moganite-type AlPO4: calculated and measured properties

### Volume
| source | value | notes |
|---|---|---|
| r2SCAN meta-GGA | 12.87 Å³/atom | calculated |
| expt. | 12.82 Å³/atom | 300 K, diffraction |